Simulation summary

Compound; Space group; Case; expt.; Method; Remark; Result
xenotime-type DyAsO4; -; -; volume 13.10 Å³/atom (diffraction); DFT-r2SCAN; -; mean atomic volume 13 Å³ per atom
rhombohedral Mg2ZrTiO6; R3; (1,1) superlattice; -; MS-B86bl; doubtful; hole eff. mass (directional harmonic avg.) 3.037 m_e
orthorhombic Y2Si3Ge3; Amm2; (1,1) superlattice; -; DFT-r2SCAN; -; enthalpy of formation -0.4 eV atom⁻¹
monoclinic Cd2Ti4SiC; P2/m; (1,1) superlattice; -; PET-OMAD-S (machine-learned potential); -; bulk modulus B 84 GPa